Computed values

crystal; space group; system; method; remark; result; observed
MgCd₅SeTe₅; P3m1, trigonal; -; LDA; -; hole mass (harmonic mean over directions) 0.185 m_e; -
C₂₆H₈F₄N₄S₂; P2₁/c, monoclinic; at 1 GPa; r2SCAN+D3(BJ); -; hole mass (harmonic mean over directions) 2.599 m_e; -
MgBeSi₂As₄; I4̄, tetragonal; (001) plane strained biaxially by -2%; PBEsol; -; "hole mass (harmonic mean over directions) 0.241 m_e; energy relative to the unstrained cell 5.791 meV/atom; mean in-plane stress, positive in tension -2.227 GPa"; -
BaTiV2O8; P-3m1; -; TASK; doubtful; hole mass (harmonic mean over directions) 2.237 m_e; -
CO₂; Pa3̄, cubic; -; MS2; doubtful; hole mass (harmonic mean over directions) 5.408 m_e; -
Zn2Hg2SSe3; P-421m; -; r2SCAN; -; "hole mass (harmonic mean over directions) 0.129 m_e; median energy of the optical transitions 4.177 eV"; -
NaLiGeTeO₆; R3, rhombohedral; -; r2SCAN; doubtful; hole mass (harmonic mean over directions) 4.851 m_e; -
orthorhombic CsPbBr₃; Pnma, orthorhombic; -; PBEsol; -; hole mass (harmonic mean over directions) 1.410 m_e; hole mass = 0.26 m_e (angle-resolved photoelectron spectroscopy)
tetragonal CaTiO3; I4/mcm; -; r2SCAN; doubtful; hole mass (harmonic mean over directions) 1.914 m_e; -
Bi₂GeO₅; Cmc2₁, orthorhombic; (100) plane strained biaxially by +2%; r2SCAN; -; "hole mass (harmonic mean over directions) 1.507 m_e; energy relative to the unstrained cell 3.235 meV/atom; mean in-plane stress, positive in tension 1.956 GPa"; -
H8TiN2F6; P-3m1; -; rev-vdW-DF2; doubtful; hole mass (harmonic mean over directions) 5.103 m_e; -
C₆H₂B₂Cl₂S₄; P1̄, triclinic; -; r2SCAN+D3(BJ); -; hole mass (harmonic mean over directions) 1.163 m_e; -
AuRhO₂; R3̄m, rhombohedral; +3.6% shear, axes [11̄00] and [0001]; PBEsol; doubtful: the gap is so narrow that the bands may be inverted; hole mass (harmonic mean over directions) 2.175 m_e; -
CdCO3; R-3c; on the lattice of ZnCO3; vdW-DF2; -; hole mass (harmonic mean over directions) 1.540 m_e; -
C₂ClNO; P1̄, triclinic; -; PBEsol+D3(BJ); doubtful; hole mass (harmonic mean over directions) 3.572 m_e; -
alpha-Ga₂O₃; -; (101̄0) plane strained biaxially by -1.2%; r2SCAN; doubtful; hole mass (harmonic mean over directions) 1.385 m_e; -
MgMoN₂; P6₃/mmc, hexagonal; uniaxial strain ∥ [112̄0]: +1%; r2SCAN; -; "hole mass (harmonic mean over directions) 0.410 m_e; energy relative to the unstrained cell 1.462 meV/atom; uniaxial stress, positive in tension 5.052 GPa"; -
Mg₂CdZnTe₄; C2, monoclinic; -; SCAN+rVV10; -; hole mass (harmonic mean over directions) 0.323 m_e; -
LuBiO₄; I4₁/amd, tetragonal; -; MS-PBEl; -; hole mass (harmonic mean over directions) 1.265 m_e; -
cotunnite (PbCl₂); Pnma, orthorhombic; +1.5% shear, axes [010] and [100]; PBEsol; -; "hole mass (harmonic mean over directions) 1.625 m_e; energy relative to the unstrained cell 0.399 meV/atom; shear stress 0.333 GPa"; -
CaZrSeO₆; P312, trigonal; (112̄0) plane strained biaxially by -0.8%; r2SCAN; doubtful; hole mass (harmonic mean over directions) 6.216 m_e; -
LiHg₂GaTe₄; I4̄, tetragonal; -; TASK; -; hole mass (harmonic mean over directions) 0.292 m_e; -
Bi₂Ga₂Te₃S₃; Pm, monoclinic; -; r2SCAN+D3(BJ); doubtful: the gap is so narrow that the bands may be inverted; hole mass (harmonic mean over directions) 0.429 m_e; -
Pb₂GeI₆; R3̄m, rhombohedral; -; MGGAC; -; hole mass (harmonic mean over directions) 0.840 m_e; -
HfO₂; Pmn2₁, orthorhombic; +2.25% shear, axes [100] and [010]; MVS; doubtful; hole mass (harmonic mean over directions) 2.986 m_e; -
Ga₂S₃; I4₁md, tetragonal; -; PBEsol; -; hole mass (harmonic mean over directions) 0.598 m_e; -
RbLiPtF6; P312; -; PBEsol; doubtful; hole mass (harmonic mean over directions) 6.659 m_e; -
Pb₂Cd₂SSe₃; Cm, monoclinic; at 4.5 GPa; PBEsol; doubtful: the gap is so narrow that the bands may be inverted; hole mass (harmonic mean over directions) 0.403 m_e; -
NaHgSe; C2/m, monoclinic; uniaxial strain ∥ [001]: +1%; PBEsol; -; "hole mass (harmonic mean over directions) 0.480 m_e; energy relative to the unstrained cell 0.062 meV/atom; uniaxial stress, positive in tension 0.129 GPa"; -
Cs₂SiH₆; Fm3̄m, cubic; uniaxial strain ∥ [001]: +2%; MS2; doubtful; hole mass (harmonic mean over directions) 2.098 m_e; -
ZnHgSe₂; P2₁/m, monoclinic; -; r2SCAN+rVV10; -; hole mass (harmonic mean over directions) 0.218 m_e; -
LuOF; R-3m; -; r2SCAN; doubtful; hole mass (harmonic mean over directions) 1.645 m_e; -